DFT results

At the r²SCAN+D4 level, EuO₃Ti [Pm3̄m] shows a volume of 12 A^3/atom. When it is measured, the volume is 11.91 Å³/atom (diffraction).
According to revTPSS, sphalerite-type CuF has a volume of 14 A^3/atom.
According to PBE0, L12 FePt₃ has a volume of 15 A^3/atom. When FePt3 (Pm-3m) is measured, the volume is 14.42 Å³/atom (diffraction).
According to vdW-DF2, cubic O₃Sc₂ [Ia3̄] has a volume of 13 A^3/atom. As measured, it has a volume of 11.92 Å³/atom (diffraction).
According to revPBE+D3, Ba3Zr2S7 [P42/mnm] has a volume of 26 A^3/atom. As measured, it has a volume of 26.32 Å³/atom (153 K, diffraction).
According to r²SCAN+D4, chalcanthite (CuSO₄·5H₂O) has a volume of 8 A^3/atom. As measured, it has a volume of 8.72 Å³/atom (diffraction).
According to PET-OMat (a learned potential that was trained on PBE), at its own relaxed structure and not DFT's, B₄La [P4/mbm] has a volume of 11 A^3/atom. Experimentally, B4La (P4/mbm) has a volume of 11.21 Å³/atom (diffraction).
At the DFT (r2SCAN) level, LaRh [Cmcm] shows a volume of 24 A^3/atom.
According to DFT (r2SCAN), rocksalt CTa [Fm3̄m] has a volume of 11 A^3/atom. Experimentally, it has a volume of 11.04 Å³/atom (diffraction).
According to MACE-MPA-0 (a learned potential that was trained on PBE), at its own relaxed structure and not DFT's, tetragonal Si₃Ta₅ has a volume of 16 A^3/atom. When it is measured, the volume is 15.76 Å³/atom (diffraction).
According to DFT (PBE), LuN [Fm3̄m] has a volume of 14 A^3/atom. Experiment gives it a volume of 13.53 Å³/atom (diffraction).
According to RPBE, TeTl₂ [C2/c] (remark: it relaxed far from the starting structure) has a volume of 42 A^3/atom. Measurements on it find a volume of 32.68 Å³/atom (293 K, diffraction).